Calculated properties

Within HSE06, BaAuAl₂Ge in I4mm, No. 107 is found to have a calculated energy band gap of 0.00 eV.
Within PET-OMAD-S (machine-learned potential), wulfenite (lead molybdate) in I4₁/a, No. 88 is found to have a Voigt–Reuss–Hill shear modulus of 24.60 GPa, an aggregate Young's modulus Y (VRH) of 66.07 GPa, an elastic tensor component C11 of 107.2 GPa, an elastic tensor component C12 of 67.01 GPa, an elastic tensor component C13 of 50.19 GPa and an elastic tensor component C33 of 89.14 GPa. In experiments on PbMoO4 (I41/a), the shear modulus is 24 GPa, the Young's modulus is 66 GPa, the C11 is 108 GPa (wulfenite, single crystal, 298 K), the C12 is 63.2 GPa (experiment of Gabrielyan 1975), the C13 is 52.8 GPa (single crystal) and the C33 is 93.2 GPa (single crystal).
Li₂AlRhO₄ in P2/m, No. 10 was studied in N12 (remark: without LO-TO splitting), where its highest Γ-point phonon frequency equals 625 cm^-1.
CuNiSn in P42/mmc was studied in PET-OMat-S (machine-learned potential), where its min. optical phonon freq. at Γ (imag. as negative) equals 37.22 cm^-1.
Ga₂B₂N₃As in Cm, No. 8 was studied in HSE06, where its heat of formation equals -0.23 eV/atom.
Within HSE06, Rb₃TlCl₄ in I4/mmm, No. 139 (-1.5% equibiaxial strain in (100)) is found to have a calculated direct band gap of 4.736 eV.
Within r2SCAN, Sc₃Co₆ZnIn₂ in C2/m, No. 12 is found to have a density of electronic states g(E) within roughly 0.4 eV on either side of the Fermi level of 0.599 states/eV per atom.
ScTiNO2 in I212121 was studied in r2SCAN+D3(BJ), where its electron effective mass m* equals 0.72 m_0.
ordered In₀.₅Al₀.₅N in I4̄2d, No. 122 (uniaxially strained by -0.5% along [001]) was studied in revPBE0, where its calculated energy band gap equals 3.23 eV. In experiments on In0.5Al0.5N (alloy, wurtzite, P63mc), the optical gap is 2.56 eV (film, sputtered on sapphire, degenerate n-type 10^20-10^21 cm-3, Burstein-Moss shifted).
Ir6SiGe in I-42m (+1.5% uniaxial strain along [001]) was studied in PBEsol (remark: without LO-TO splitting), where its highest Γ-point phonon frequency equals 398 cm^-1.
Ba₂RuRhSi₂ in P4̄m2, No. 115 was studied in PET-MAD-S 1.6 (machine-learned potential), where its elastic tensor component C44 equals 16.60 GPa, its Poisson's ratio νH in the Hill approximation equals 0.217, its longitudinal sound speed in the polycrystalline material equals 3.861 km s⁻¹, its S-wave velocity of the polycrystalline material equals 2.321 km s⁻¹ and its ΘD (elastic) equals 259.0 K.
MgYInSiO₆ in R3, No. 146 was studied in LDA, where its volume per atom equals 9.9 Å3/atom.
MoTaAlC in P6̄m2, No. 187 was studied in r2SCAN, where its phonon-limited in-plane resistivity ρab at 300 K equals 17.69 micro-ohm cm, its c-axis ρe-ph at 300 K equals 81.05 micro-ohm cm, its electron-phonon coupling parameter equals 0.391 and its average distance an electron travels between collisions at 300 K equals 7.139 nm.
Within MACE-MPA-0 (machine-learned potential), hexagonal tungsten carbide (applied [0001]–[112̄0] shear of +4.5%) is found to have an E_strained − E_unstrained of 14.88 meV/atom and a tangential stress of 10.23 GPa.
Within r2SCAN, TiFeO₃ in Amm2, No. 38 (remark: doubtful: the run may have ended in a false, metastable or unconverged electronic or spin state) is found to have a density of electronic states g(E) within roughly 0.2 eV on either side of the Fermi level of 0.369 states/eV per atom and an electron spin polarization in an energy window around EF of -98.04 %.
CsCaSb in P4/nmm, No. 129 was studied in HSE06, where its electron effective mass m* equals 0.22 m_0.